{"formula": "V2ZrCN2", "sg": "P3m1", "case": "(11-20)-oriented surface, t_film = 6.1 Å", "xc": "DFT-PBEsol", "WF [eV]": 3.61}
{"formula": "In4Cu", "sg": "Ccce", "case": "(110)-oriented surface, t_film = 5.4 Å", "xc": "DFT (r2SCAN)", "WF [eV]": 4.19}
{"formula": "Ag", "case": "(001) film, approximately 10 Å thick, with Au on the outermost Ag sites", "xc": "DFT-PBE", "WF [eV]": 4.96}
{"formula": "BiY2O2", "sg": "I4/mmm", "case": "(100)-oriented surface, t_film = 3.9 Å", "xc": "DFT (LDA)", "WF [eV]": 4.92}
{"formula": "HfZrN2", "sg": "P4/mmm", "case": "(110)-oriented surface, t_film = 11.3 Å", "xc": "revPBE", "WF [eV]": 2.05}
{"formula": "MoTi3N2", "sg": "Imm2", "case": "(100)-oriented surface, t_film = 8.3 Å", "xc": "DFT (LDA)", "WF [eV]": 3.83}
{"formula": "Au", "case": "(111)-oriented surface, t_film = 4.7 Å", "expt.": "work function = 5.31 eV ((111) face)", "xc": "DFT-PBE", "WF [eV]": 5.55}
{"formula": "HfTiCN", "sg": "R3m", "case": "(11-20)-oriented surface, t_film = 9.4 Å", "xc": "DFT-PBEsol", "WF [eV]": 3.38}
{"formula": "AgTh2", "case": "(101) film, thickness ≈ 9 Å", "xc": "DFT (r2SCAN)", "WF [eV]": 3.29}
{"formula": "Ni3In2Sb2", "sg": "Cm", "case": "(010) surface, 10.2 Å film", "xc": "DFT (r2SCAN)", "WF [eV]": 4.53}
{"formula": "MoWSi4", "case": "(010) film, thickness ≈ 8 Å, indexed as {001} in the underlying tetragonal cell", "xc": "DFT-PBE", "WF [eV]": 4.42}
{"formula": "Sr2CuO3", "sg": "Immm", "case": "(100) surface, 5.3 Å film", "xc": "DFT-PBE", "WF [eV]": 3.40}
{"formula": "fluorite-type CoSi2", "sg": "Fm-3m", "case": "(111) surface, 6.2 Å film", "expt.": "CoSi2 (Fm-3m): work function = 4.4 eV (approximate mid-value of reported values)", "xc": "DFT (r2SCAN)", "WF [eV]": 5.29}
{"formula": "TaN", "sg": "P-62m", "case": "(10-10) surface, 6.0 Å film", "expt.": "TaN (phase not stated): work function = 4.3 eV (film, approximate, gate metal)", "xc": "DFT-PBEsol", "WF [eV]": 3.75}
{"formula": "Zr2CN", "sg": "R-3m", "case": "(10-10)-oriented surface, t_film = 4.7 Å", "xc": "DFT-PBE", "WF [eV]": 4.09}
{"formula": "LiCu2Sn", "sg": "P63/mmc", "case": "(10-10) surface, 3.6 Å film", "xc": "DFT-PBE", "WF [eV]": 4.05}